r2SCAN+rVV10 run on ordered ZnSe0.8S0.2 (space group I-4, #82) finished: volumetric mass density = 5.15 g/cc, signed distance to the hull of all other phases (positive above) = 3 meV atom⁻¹, E_coh = 3.08 eV/atom
Boltzmann equation in r2SCAN+U run on MgV5O12 (space group P1) (remark: without scattering by spins) finished: lattice thermal conductivity anisotropy κ_max/κ_min at 300 K (r2SCAN+U) = 1.51, lowest directional κ_L at 300 K (r²SCAN+U) = 1.83 W/m-K, average lattice thermal conductivity at 300 K from the Boltzmann transport equation with r2SCAN+U = 2.20 W/m-K
r2SCAN, harmonic run on LiSc4Ge4 (space group Pnma) finished: RMS displacement of Ge along one axis at 298 K (r2SCAN) = 0.0813 Å
r²SCAN run on Bi3SbO7 (space group P-1, #2) finished: net spin moment = 0.00 μB per atom
DD-RSH-CAM with spin-orbit coupling run on Sr2La2O5 (space group Cmce, #64) finished: calculated band gap = 6.09 eV
r²SCAN run on ordered Ba0.5Sr0.5ZrO3 (space group Cmmm, #65) finished: mean atomic volume = 14.5 Å3/atom
r2SCAN+D4 run on cadmium diarsenide (space group P-3m1, #164), (12-31) surface plane (remark: perhaps lowered by a distortion) finished: specific surface energy = 0.38 J m⁻²
Boltzmann equation in r2SCAN+rVV10 run on LiCuIn2Te4 (space group I-4, #82) finished: fraction of the phonon thermal conductivity carried by interband tunneling at 300 K (r2SCAN BTE) = 1.00 %, κ_L,max/κ_L,min at 300 K (r2SCAN, BTE) = 1.00, 300 K lattice thermal conductivity (LTC) in the lowest-κ direction from r2SCAN Boltzmann transport calculations = 5.45 W/m-K, mean fractional phonon linewidth at T = 300 K from r²SCAN Boltzmann transport calculations = 1.65 %, directionally averaged lattice thermal conductivity κ_L at 300 K from the r2SCAN phonon BTE = 5.46 W/m-K
r2SCAN's bands fitted to HSE06's (without spin-orbit coupling) run on Zn2Al2S5 (space group P21, #4), temperature: 300, bands: hse06, carriers: electrons, doping: 19 finished: E_g (HSE06) of the input bands = 4.29 eV
r²SCAN run on Tl2CdSnTe4 (space group I-42m, #121) finished: incompressibility = 23 GPa
r2SCAN+rVV10 run on Gd3AlO (space group Pm-3m) finished: volumetric mass density = 7.91 g/cc, signed distance to the hull of all other phases (positive above) = 0 meV atom⁻¹, E_coh = 5.36 eV/atom, DOS at E_F = 0.35 per eV per atom
r2SCAN+rVV10 run on In2Te2S (space group Cc, #9), temperature: 300 finished: largest principal value of the r2SCAN BTE lattice thermal conductivity tensor at 300 K = 2.92 W/m-K, isotopically pure average lattice thermal conductivity at 300 K (r2SCAN, BTE) = 2.29 W/m-K, r2SCAN BTE 4ph share of heat-carrying phonon scattering at T = 300 K = 14.1 %, phonon mean free path at which the normalized cumulative κ_L reaches 0.5 (BTE with r2SCAN, T = 300 K) = 55.9 nm, r2SCAN phonon thermal conductivity in the a direction at 300 K from Boltzmann transport theory = 2.61 W/m-K, b-axis κ_l at T = 300 K obtained by solving the BTE with the r²SCAN functional = 1.73 W/m-K
r2SCAN+rVV10 run on Li2CdI4 (space group I-42m, #121), (101) surface plane finished: ionisation energy = 6.75 eV
Eliashberg theory (on r2SCAN's linear response, with PBEsol's spin-orbit correction) run on ordered Hf0.5Zr2.5N2 (space group C2/m, #12) finished: coherence length ξ of the defect-free superconductor from r2SCAN, with any correction for spin-orbit interaction = 96 nm, λ_ep⟨(ħω)²⟩ in r²SCAN, including any correction for spin–orbit coupling = 642 meV², logarithmic average phonon frequency ω_log in r2SCAN, including any spin-orbit correction = 22.5 meV
r²SCAN run on Sr2BiTaO6 (space group C2/m, #12), (111) surface plane finished: ionisation energy = 5.77 eV
r²SCAN run on Pr4Re6O19 (space group I23, #197) (remark: 4f levels left out) finished: calculated band gap = 0.00 eV
r2SCAN+rVV10 run on ScNb2O6 (space group P42/mnm, #136) finished: net spin moment = 0.00 μB per atom
a fit to the RPA's screening (on r2SCAN's bands) run on NaLiTe (space group Pnma, #62) finished: screening parameter = 1.09 Å⁻¹
HSE06 run on Tl2PbO4 (space group Fd-3m, #227) finished: calculated band gap = 2.11 eV
r²SCAN run on NaSbTeO6 (space group P-31c, #163) finished: r2SCAN phonon thermal conductivity in the a direction at 300 K from Boltzmann transport theory = 17.75 W/m-K, b-axis κ_l at T = 300 K obtained by solving the BTE with the r²SCAN functional = 17.75 W/m-K, c-axis lattice thermal conductivity at 300 K from the Boltzmann transport equation with r2SCAN = 1.88 W/m-K, phonon mean free path at which the normalized cumulative κ_L reaches 0.5 (BTE with r2SCAN, T = 300 K) = 52.9 nm, isotopically pure average lattice thermal conductivity at 300 K (r2SCAN, BTE) = 12.65 W/m-K, r2SCAN BTE 4ph share of heat-carrying phonon scattering at T = 300 K = 12.3 %
Boltzmann equation in r2SCAN, with Hg's mass set to 69.7 run on HgGaSbTe (space group R3m, #160), temperature: 300, mass of: Hg, mass: 69.7 (remark: without scattering by electrons) finished: r2SCAN Boltzmann-transport lattice thermal conductivity κ_lat at 300 K, averaged over x, y and z, with the mass of one element artificially changed = 3.04 W/m-K, largest principal value of the r2SCAN BTE lattice thermal conductivity tensor at 300 K with the mass of one element artificially altered = 3.24 W/m-K, r2SCAN BTE phonon thermal conductivity κ_ph in the direction of poorest heat conduction at 300 K, with one element assigned a different mass = 2.62 W/m-K, ratio of maximum to minimum directional lattice thermal conductivity at 300 K from the Boltzmann transport equation with r2SCAN and an altered atomic mass for one element = 1.24, direction-averaged κ_L at 300 K without isotope scattering (r2SCAN phonon BTE, modified atomic mass for one element) = 3.05 W/m-K, BTE-calculated LTC along the a axis at 300 K using r2SCAN with one element assigned a different mass = 3.24 W/m-K
DD-r2SCANH with spin-orbit coupling run on lithium niobite (space group P63/mmc, #194) finished: calculated band gap = 2.44 eV
r2SCAN+rVV10 run on PrBi2O4Br (space group P4/mmm, #123) finished: mean atomic volume = 18.0 Å3/atom [expt.: volume = 17.89 Å³/atom (diffraction)]
HSE06 run on zinc-blende beryllium polonide finished: κ_L along the highest-κ_L direction (BTE, HSE06, 300 K) = 57.27 W/m-K, increase in lattice thermal conductivity on isotopic purification at 300 K (HSE06) = 0 %